DFT results

| Crystal | Symmetry | Case | Functional | Atomic volume [Å³/atom] | experimental value |
|---|---|---|---|---|---|
| Ga2SeTe | P-6m2, #187 | - | PET-OMat-S+D3(BJ) (machine-learned potential) | 27.2 | - |
| Ca2Pd3AgGa4 | P-4m2 | +0.5% biaxial strain in the (001) plane | PET-OMAD-S (machine-learned potential) | 18.8 | - |
| Cd7MnSeTe7 | Pmm2, #25 | - | r²SCAN | 34.0 | - |
| LiH3N3C3O3Cl | R3m, #160 | - | r²SCAN | 11.5 | volume 11.57 Å³/atom (298 K, diffraction) |
| face-centered cubic Ir | - | -1.5% isotropic strain within the (110) plane | LDA | 13.5 | unstrained Ir (Fm-3m): volume 14.15 Å³/atom (diffraction) |
| BaPbPCl | R3m | - | GGA-PBEsol | 31.2 | - |
| GaO4V | Cmcm, #63 | - | GGA-PBEsol | 11.5 | - |
| As2Cs5Cu | R-3m, #166 | - | GGA-PBEsol | 37.2 | - |
| AlGeO5Y | Pbam, #55 | - | GGA-PBEsol | 10.6 | - |
| AlB4Ga | Immm, #71 | - | r²SCAN | 8.9 | - |
| layered hexagonal MgMoN2 | - | -0.5% axial strain in the [11-20] direction | HSE | 9.5 | unstrained MgMoN2 (P63/mmc): volume 9.68 Å³/atom (298 K, diffraction) |
| NbSe2 | P63/mmc, #194 | -3% axial strain in the [1-100] direction | rev-vdW-DF2 | 21.1 | unstrained NbSe2 (P-6m2): volume 21.56 Å³/atom (diffraction) |
| Pb2Sc2O5 | C2/m | - | MACE-MPA-0 (machine-learned potential) | 16.1 | - |
| V2ZrTaW4Si4 | Amm2 | - | r²SCAN | 14.8 | - |
| Co2Ge2Ti3Zr | Pm, #6 | - | GGA-PBEsol | 15.1 | - |
| CrSe4Zn2 | P-42m, #111 | - | rev-vdW-DF2 | 25.6 | - |